formula	symmetry	functional	remark	result	experiment
rhombohedral ordered Cd0.5Hg0.5S	R3m	PBEsol+D3	doubtful: the gap is so narrow that the bands may be crossed or inverted	calculated E_gap 0.08 eV	-
Cu3Ir	Pm-3m	PET-OMAD-S (machine-learned potential)	-	average volume per atom 12.1 A^3/atom	-
tetragonal ordered Ge0.75Si0.25	P-4m2	DFT-PBE	-	enthalpy of formation 0.02 eV atom⁻¹	-
B32 NaIn	-	DFT-PBE	-	average volume per atom 25.7 A^3/atom	volume 24.63 Å³/atom (diffraction)